{"formula": "D019 ZrNi3", "sg": "P6_3/mmc, hexagonal", "case": "(20-21) facet, without spin polarization", "xc": "r²SCAN", "specific surface energy [J/m^2]": 2.4}
{"formula": "Zn2W3O8", "sg": "P6_3mc, hexagonal", "xc": "r2SCAN+U", "calculated minimum direct energy gap [eV]": 2.74}
{"formula": "Ca2LaTaO6", "sg": "P2_1, monoclinic", "xc": "r²SCAN", "density [g cm⁻³]": 6.04, "energy above the convex hull of competing phases [meV per atom]": -16, "energy of cohesion [eV/atom]": 6.76}
{"formula": "KCaCu2H6", "sg": "Fm-3m, cubic", "xc": "r²SCAN", "ΔEf [eV/atom]": -0.2}
{"formula": "LiSiS", "sg": "R-3m", "xc": "r2SCAN+D4", "average volume per atom [A^3/atom]": 18}
{"formula": "boron monophosphide", "sg": "R3m, rhombohedral", "xc": "r2SCAN+rVV10", "magnetic moment per atom [μB/atom]": 0.0}
{"formula": "Mg6Zn2NiO9", "sg": "P-3m1, trigonal", "xc": "r²SCAN", "B0 [GPa]": 177}
{"formula": "NaDyF4", "sg": "P3, trigonal", "xc": "r²SCAN", "shear modulus μ [GPa]": 47, "E [GPa]": 120}
{"formula": "KNbSe2", "sg": "P-6m2, hexagonal", "xc": "r2SCAN+rVV10", "average volume per atom [A^3/atom]": 23, "expt.": "KNbSe2 (P63/mmc): volume 22.34 Å³/atom (diffraction)"}
{"formula": "CdZn3Sb8", "sg": "P2_1, monoclinic", "case": "(013) facet", "xc": "r2SCAN+rVV10", "remark": "may be polar", "specific surface energy [J/m^2]": 0.6}
{"formula": "tristrontium tungstate", "sg": "P2_1/c, monoclinic", "xc": "HSE", "calculated minimum direct energy gap [eV]": 4.74, "calculated Eg (with SOC) [eV]": 4.50}
{"formula": "ReRu3Si4", "sg": "Im-3m, cubic", "xc": "r²SCAN", "ρ(300 K) for 8 nm × 8 nm wire from r2SCAN [micro-ohm cm]": 22.3}
{"formula": "Tl2Ag2HgZn3As4Se12", "sg": "P1, triclinic", "xc": "r²SCAN", "magnetic moment per atom [μB/atom]": 0.0}
{"formula": "Ni(NO3)2", "sg": "P21/c", "case": "temperature: 300", "xc": "Boltzmann equation in the hybrid HSE06", "remark": "without scattering by spins", "HSE06 lattice thermal conductivity κ_lat at 300 K, averaged over x, y and z [W/m-K]": 2.18, "smallest eigenvalue of κ_lat (HSE06, phonon BTE, T = 300 K) [W/m-K]": 1.33, "ratio of κL along the most conductive direction to that along the least conductive at 300 K (Boltzmann transport, HSE06)": 2.16}
{"formula": "Co3NiB2", "sg": "Pma2, orthorhombic", "xc": "r²SCAN", "max. atomic moment [μB]": 1.49, "magnetization [T]": 0.00, "Fermi-level spin polarization magnitude [%]": 0.00, "FM stabilisation energy against the most favourable competing order [meV per magnetic atom]": -11}
{"formula": "InGaTe5", "sg": "I-4, tetragonal", "xc": "r2SCAN+rVV10", "B0 [GPa]": 23}